DFT results

Ni₄TeO₈ (C2/m, no. 12); r2SCAN; crystal density: 5.78 g/cc; decomposition energy (negative if stable): 98 meV per atom; cohesive energy (E_coh): 4.38 eV per atom
Nb₂V₂O₇F₅ (P1, no. 1); r2SCAN+rVV10; volume per atom: 13.5 Å3/atom
Li₃TaS₄ (P-43m, no. 215); DD-r2SCANH with spin-orbit coupling; calculated electronic band gap: 5.80 eV
LuOCl (P-3m1); r2SCAN+rVV10; enthalpy of formation: -3.46 eV per atom [experimental value: LuOCl (phase not stated): formation enthalpy = -227 kcal/mol, or -3.28 eV/atom (298 K)]
NbVF₆ (I4/mmm, no. 139); r2SCAN+U+rVV10; net magnetic moment μ: 0.00 μB per atom
Cs₂CaOsO₆ (Fm-3m, no. 225); PBE; volume per atom: 16.2 Å3/atom
CuNi(TeO₃)₂ (P2₁/m, no. 11); r2SCAN; enthalpy of formation: -0.99 eV per atom
η2-CuAl (C2/m, no. 12); PBE; crystal density: 5.33 g/cc; decomposition energy (negative if stable): -11 meV per atom; cohesive energy (E_coh): 3.70 eV per atom; DOS at EF: 0.21 per eV per atom [experimental value: density = 5.31 g/cm³ (η)]
IrTeI (P6₃mc, no. 186); r2SCAN+rVV10; crystal density: 8.84 g/cc; decomposition energy (negative if stable): 56 meV per atom; cohesive energy (E_coh): 4.05 eV per atom
rutile NbO₂, compare: structure; PBE; volume per atom (PBE): 11.98 Å3/atom; formation energy (DFT-PBE): -2.505 eV per atom [experimental value: formation enthalpy = -797 kJ/mol, or -2.75 eV/atom (rutile type); NbO2 (I41/a): volume = 11.72 Å³/atom (diffraction)]
Ta₄Ni₄OsB₂ (Cmmm, no. 65); PBE; net magnetic moment μ: 0.00 μB per atom
Ni₇O₈ (Fm-3m, no. 225); PBE+U (remark: without LO-TO splitting); maximum zone-center phonon frequency (no LO-TO splitting): 558 1/cm
Eu₂Cu₆P₅ (I4/mmm, no. 139); r2SCAN; crystal density: 7.01 g/cc; decomposition energy (negative if stable): -1 meV per atom; cohesive energy (E_coh): 4.03 eV per atom; DOS at EF: 0.23 per eV per atom
AgVF₇ (C2/m, no. 12); r2SCAN+U; largest atom-resolved magnetic moment: 0.42 Bohr magnetons; Js: 0.00 T; energy change from FM to the most stable non-FM ordering: -49 meV per magnetic atom
Cu3Ta4S8 (R3m); PBE; enthalpy of formation: -0.88 eV per atom
WAsOF₇ (P2₁/m, no. 11); r2SCAN+D4; volume per atom: 14.7 Å3/atom
Ag₂MgO₄ (P-1, no. 2); r2SCAN; volume per atom: 12.6 Å3/atom
NaLiTiO₃ (C2/m, no. 12); HSE06; enthalpy of formation: -2.60 eV per atom
NaBiTc₂O₆ (R3, no. 146); r2SCAN; net magnetic moment μ: 0.00 μB per atom
NaAsSeS (Cc); HSE06; calculated electronic band gap: 1.69 eV
NaSbO₃ (Im-3, no. 204); r2SCAN; calculated electronic band gap: 1.93 eV [experimental value: NaSbO3 (ilmenite, R-3): band gap = 3.6 eV]
RbCoF₄ (P2₁/c, no. 14); r2SCAN+U fit to orders; magnon bandwidth from energy mapping: 42 meV; Weiss temperature θ from a fit to spin-configuration energies: -324 K; magnon velocity from energy mapping: 16.9 km s⁻¹; mean-field Néel temperature T_N from energy mapping: 320 K
PdO2 (Pnnm); r2SCAN; crystal density: 7.33 g/cc; decomposition energy (negative if stable): -19 meV per atom; cohesive energy (E_coh): 3.71 eV per atom [experimental value: PdO2 (rutile, P42/mnm): density = 7.44 g/cm³ (powder, pycnometric)]
Ba₂FeReO₆ (Fm-3m, no. 225); r2SCAN; largest atom-resolved magnetic moment: 3.72 Bohr magnetons; Js: 0.27 T; magnitude of the spin polarization at the Fermi level: 100 %; energy change from FM to the most stable non-FM ordering: 58 meV per magnetic atom [experimental value: saturation moment per atom = 0.3 μB (ordered double perovskite, high-field magnetization)]
Li2GeO3 (Cmc21); PBEsol; enthalpy of formation: -2.02 eV per atom
MnMoO₄ (C2/m, no. 12); r2SCAN+rVV10; largest atom-resolved magnetic moment: 2.98 Bohr magnetons; Js: 0.00 T; magnitude of the spin polarization at the Fermi level: 0.0 %; energy change from FM to the most stable non-FM ordering: -82 meV per magnetic atom
NaCrSiO₄ (P1, no. 1); PBE; net magnetic moment μ: 0.00 μB per atom
GdBO₂F₂ (Cmcm, no. 63); PBE; net magnetic moment μ: 0.00 μB per atom
Mn4FeRh (P4/mmm); r2SCAN; enthalpy of formation: -0.17 eV per atom
Sr2TiMoO6 (I4/m); r2SCANh; largest atom-resolved magnetic moment: 0.92 Bohr magnetons; Js: 0.00 T; energy change from FM to the most stable non-FM ordering: -79 meV per magnetic atom
NaMnCrF₆ (P321, no. 150); r2SCAN+U; crystal density: 3.60 g/cc; decomposition energy (negative if stable): -8 meV per atom [experimental value: density = 3.52 g/cm³ (single crystal)]
CdNi2TeO6 (R3); r2SCAN+U; largest atom-resolved magnetic moment: 1.69 Bohr magnetons; Js: 0.00 T; energy change from FM to the most stable non-FM ordering: -29 meV per magnetic atom